Calculated properties

At the DFT (PBEsol) level, TiCu2Al (F-43m) shows a ΔE_f of -0.17 eV atom⁻¹. At the DFT (PBEsol) level, Zr2PdIrCu2In2 (P-4m2) shows a lowest zone-center optical phonon frequency (negative if imaginary) of 31.54 1/cm, a phonon contribution to the basal-plane electrical resistivity at 300 K of 70.17 micro-ohm cm, a phonon-induced electrical resistivity in the c direction at 300 K of 67.44 micro-ohm cm, an electron-phonon coupling strength λ of 0.691 and an electronic MFP λ_e (T = 300 K) of 2.508 nm. According to OFR2, eta-Ti3N2 has a volume per atom of 11.0 Å³ per atom. At the hybrid DFT (HSE06) level, Sn7Ge6PbSi2 (Pm) shows a density of states N(E) averaged over approximately E_F ± 0.4 eV of 0.048 states/eV per atom and an E_mix (ref. Sn7Ge6Si3 and Sn7Ge6Pb3, both Pm) of 16.09 meV/atom. As measured, CuYTe2 (low-temperature trigonal, P-3m1) has a band gap of 0.6 eV (ceramic). At the evGW@r2SCAN level, CuYTe2 (R3m) shows a calculated E_gap of 0.79 eV. At the mBEEF level, Cs2TlVSe4 (I-42m) (at 0.5 GPa) shows a volume per atom of 36.7 Å³ per atom. According to DFT (PBEsol), BaMo2O4 (I41/amd) (on the lattice of CaMo2O4) has a magnetic moment per atom of 0.00 μB/atom. According to DFT (PBEsol), HfNbBN (R3m) has a ΔE_f of -1.08 eV atom⁻¹. According to LAK, Mg2GeSiAs4 (I-4) (remark: doubtful) has a CBM effective mass of 0.30 m0. At the hybrid DFT (HSE06) level, BaMn2Sb2 (Fmmm) shows a magnetic moment per atom of 1.86 μB/atom. According to DFT (PBEsol), SbInF6 (R-3) has a lowest zone-center optical phonon frequency (negative if imaginary) of 66.30 1/cm. At the DFT (PBEsol) level, Ti3MnFe2 (P4/mmm) shows a ΔE_f of -0.42 eV atom⁻¹. At the vdW-DF-cx level, RbLiMgO2 (C2/m) (remark: doubtful: it includes the strain energy of another functional's geometry) shows a ΔE_f of -2.09 eV atom⁻¹. At the hybrid DFT (HSE06) level, Ba2InSn3 (Cm) (remark: doubtful: it relaxed to a cell whose proportions differ from the given one's by over 8%) shows a density of states N(E) averaged over approximately E_F ± 0.2 eV of 0.402 states/eV per atom. According to TASK, MgY2HfO6 (R-3) has a CBM effective mass of 1.84 m0. At the DFT (PBEsol) level, Ca2Rh (I4/mmm) shows an electron-phonon resistivity at 300 K of 5.5 micro-ohm cm.